Task: estimate the r²SCAN result for Co₂AgCu (space group P4mm).
Answer: density of states N(E) averaged over approximately E_F ± 0.4 eV 0.602 states/eV per atom, near-E_F spin polarization -53.06 % and highest spin magnetic moment among all atomic sites 1.957 μ_B

Q: What does optB86b-vdW give for V₄NO (space group I4₁md) (on the lattice of Ti4NO)?
A: The theoretical E_gap is 0.00 eV.

Q: What does HSE give for NbMo₁₅ (space group Pm-3m)?
A: The atomic volume is 15.5 Å³/atom.

Q: What does GGA-PBEsol give for Y₃ScGa₄O₁₂ (space group Pm)?
A: The directionally averaged hole effective mass (harmonic mean) is 1.194 mₑ, the shear modulus (VRH average) is 85.41 GPa, the aggregate Young's modulus Y (VRH) is 223.4 GPa, the ν (Hill average) is 0.308 and the polycrystalline longitudinal sound velocity is 7.116 km s⁻¹.

Q: What does BEEF-vdW give for LiLa₂NbO₆ (space group R3)?
A: The theoretical E_gap is 3.50 eV.

Task: estimate the rev-vdW-DF2 result for AlPGeS (space group P3m1) (remark: without LO-TO splitting).
Answer: ω_max(Γ) 437 cm^-1

Task: estimate the r²SCAN result for scheelite-type ScVO₄ (-0.8% uniaxial strain along [110]).
Answer: theoretical lowest direct bandgap 2.689 eV
Measurements on unstrained ScVO4 (I41/amd) find an optical gap of 3.49 eV (77 K, lowest band of the luminescence excitation spectrum).

Task: estimate the GW (G0W0@r2SCAN) result for KAlTe₂ (space group P4₂/m) (+3% biaxial strain in the (001) plane).
Answer: theoretical lowest direct bandgap 4.319 eV

Q: What does r2SCAN-L give for W₃SiC (space group Cmcm)?
A: The density of states N(E) averaged over approximately E_F ± 0.2 eV is 0.671 states/eV per atom.

Q: What does GGA-PBEsol give for MgCdNi₄Ga₂ (space group Cmmm) (remark: doubtful: it relaxed to a cell whose proportions differ from the given one's by over 8%; without LO-TO splitting)?
A: The ω_max(Γ) is 331 cm^-1.

Q: What does GGA-PBEsol give for pyrite-type GeN₂ (-1% uniaxial strain along [111]) (remark: doubtful)?
A: The directionally averaged hole effective mass (harmonic mean) is 0.486 mₑ.

Q: What does PET-MAD-S 1.6 (machine-learned potential) give for HfTi₂Zn₂Al₂ (space group C2/m) (+0.75% biaxial strain in the (001) plane)?
A: The strain-induced change in total energy is 1.106 meV/atom and the mean in-plane stress σ_∥ (positive = tensile) is 1.466 GPa.

Task: estimate the vdW-DF2 result for RhPtAl2 (space group P4/mmm) (remark: without LO-TO splitting).
Answer: ω_max(Γ) 274 cm^-1

Task: estimate the rev-vdW-DF2 result for Nb₃TeS₅ (space group P31m) (remark: without LO-TO splitting).
Answer: ω_max(Γ) 378 cm^-1

Task: estimate the RPA@r2SCAN result for NbMo2SiN2 (space group P4mm).
Answer: formation energy -0.13 eV per atom

Q: What does GGA-PBEsol give for FeB (space group Cmcm) (spins parallel)?
A: The magnetic moment is 0.56 μB per atom.
Experimentally, FeB (FeB type, Pnma) has a saturation moment per atom of 0.56 μB (bulk magnetic measurements).